DFT results

ordered Sn0.375Si0.625 (P-43m), +2.4% uniaxial strain along [111], other dimensions held by B3LYP → calculated Eg 1.49 eV
Cd1 Mg1 O4 Zn2 (P3m1), -0.75% biaxial strain in the (0001) plane by HSE06@PBE → calculated Eg 1.90 eV
Al1 Cu1 Nb2 (Pmmm), +1% biaxial strain in the (001) plane, other dimensions held by PBEsol → calculated Eg 0.00 eV
AlAsO4 (I-4) by HSE03 → calculated Eg 6.01 eV
YScO3 (P63/mmc) by HSE06 → calculated Eg 4.89 eV; vs measured: YScO3 (phase not stated): band gap 5.8 eV (film, co-sputtered on Ge)
ordered Ge1.5Si1.5N4 (Pm), -1.5% biaxial strain in the (100) plane by HSE06@PBE → calculated Eg 5.01 eV
Al1 Cr1 Mn2 N1 (P4/mmm) by rSCAN → calculated Eg 0.00 eV
Al4Se3 (R-3m) by LDA (VWN) → calculated Eg 0.00 eV
Hf1 S8 W3 (P-6m2), -3% biaxial strain in the (0001) plane, other dimensions held by PBE+D3(BJ) → calculated Eg 0.00 eV
Co1 Ni1 O2 (R-3m), -3.6% biaxial strain in the (0001) plane, other dimensions held by PBEsol → calculated Eg 0.00 eV
Ga1 O6 Sc3 (R3), on the lattice of In3GaO6 by PBE+SOC → calculated Eg 3.99 eV
Nb1 Se3 Te1 W1 (P3m1) by RPBE → calculated Eg 0.00 eV
CoNiSi4 (R-3m) by revTPSS → calculated Eg 0.00 eV
2H delafossite copper gallium oxide, +2% biaxial strain in the (0001) plane by PBE → calculated Eg 0.65 eV; vs measured: unstrained CuGaO2 (phase not stated): optical gap 3.6 eV (direct absorption edge, at F and L points)
As4 Ba1 Cd4 Sr1 (P-3m1), at 2 GPa by PBE → calculated Eg 0.26 eV
In2Si2O7 (C2/m), -1% biaxial strain in the (001) plane by mBJ → calculated Eg 5.16 eV
ordered Hf0.5Zr0.5O2 (P-4m2), -0.8% biaxial strain in the (001) plane by PW91 → calculated Eg 4.35 eV
cubic perovskite SrCoO3 (Pm-3m), +0.5% biaxial strain in the (001) plane by RPBE → calculated Eg 0.00 eV
magnesium peroxide (R-3m), +5.4% shear strain between [1-100] and [0001] by HSE06@PBE → calculated Eg 4.54 eV; vs measured: MgO2 (Pa-3): optical gap 4.41 eV (nanostructure, UV-Vis absorption)
Al1 Cu2 O4 Sc1 (P-3m1) by PBEsol → calculated Eg 1.89 eV
boron phosphide (R-3m) by HSE06@PBE → calculated Eg 1.45 eV; vs measured: BP (adamantine, F-43m): band gap 2.0 eV (300 K)
GeBi2Te4 (I-4m2) by PBE0 (remark: doubtful: the step to a band edge, which was taken from another method's bands, may not hold here) → calculated Eg 0.93 eV; vs measured: GeBi2Te4 (R-3m): band gap 0.2 eV (0 K)
Lu1 O7 Si2 Y1 (C2), +0.75% uniaxial strain along [010] by HSE06@PBE → calculated Eg 6.76 eV
Sr2ZrO4 (Pbam), +1% biaxial strain in the (010) plane, other dimensions held by PBE → calculated Eg 3.48 eV
Al3 Rh1 (P4/mmm) by PW91 → calculated Eg 0.00 eV
H6 Li1 Tl1 Zn2 (P4/mmm), at 5 GPa by PBEsol → calculated Eg 0.00 eV
Co3 Mn1 (Pm-3m), on the lattice of MnZn3 by LDA → calculated Eg 0.00 eV
2H-copper aluminum oxide by HSE06 → calculated Eg 3.34 eV
Cd3 S3 Se1 Zn1 (Ima2) by HSE06@PBE → calculated Eg 1.92 eV
Al1 B4 N1 P4 (R3m) by PBEsol+D3(BJ) → calculated Eg 0.97 eV
wurtzite indium phosphide (P6_3mc) by HSE06 → calculated Eg 1.08 eV; vs measured: InP (P63mc): band gap 1.42 eV (nanostructure, 300 K, photoluminescence)
1T-molybdenum ditelluride by HSE03 → calculated Eg 0.00 eV; vs measured: MoTe2 (P63/mmc): band gap 0.85 eV (ionic gate spectroscopy)